Compound  experiment  Method  Remark  n  Linear birefringence
rock-salt BaS  refractive index 2.155 (at 589 nm)  r2SCAN0  of the electrons alone, at long wavelengths  2.02  0.000